We ran LDA on Bi5Sb3 (R3m) and found that its polycrystalline shear modulus in the Voigt-Reuss-Hill approximation is 22.43 GPa, its Young's modulus (Voigt–Reuss–Hill average) is 57.68 GPa, its elastic stiffness coefficient c11 is 89.65 GPa, its elastic stiffness coefficient c12 is 33.43 GPa, its elastic stiffness coefficient c13 is 29.91 GPa and its elastic stiffness coefficient c33 is 53.09 GPa. When CdGeNSb (P3m1) (on the lattice of CdTiNSb) is calculated with PET-OMat-S (machine-learned potential), the softest optical mode frequency at q = 0 (negative if unstable) is 56.30 1/cm. When Ag (Fm-3m) is calculated with PBEsol (remark: doubtful), the average distance from each atom to its closest neighbor is 2.866 Å and the ⟨dNN⟩ (Ag site, 12-fold coordination) is 2.866 Å. We ran PBE+D3(BJ) on SiO2 (P6222) and found that its average volume per atom is 13.8 Å³ per atom. Experiment gives SiO2 (P6222) a volume of 13.23 Å³/atom (diffraction). When Ni3K2CsF9 (R-3m) is calculated with PBE+U, the unit-cell parameter a is 5.996 Å and the lattice constant c is 22.37 Å. When Cu3Au-type Ni3Pt (with the lattice vectors of MnNi3) is calculated with PBE, the DOS near EF (about ±0.2 eV) is 1.572 states/eV per atom, the mean magnitude of the group velocity on the Fermi surface is 2.603 10⁵ m/s, the degree of spin polarisation around EF is -59.04 % and the maximum spin magnetic moment on a single atom is 0.661 μ_B. We ran WC on Mo2N (I4_1/amd) and found that its DOS near EF (about ±0.2 eV) is 0.717 states/eV per atom. We ran PBE on Ga4Ta3Zr3 (Amm2) (-1.6% (001) biaxial strain) and found that its DOS near EF (about ±0.2 eV) is 0.703 states/eV per atom, its elastic strain energy is 8.665 meV atom⁻¹ and its mean in-plane stress (negative in compression) is -4.749 GPa.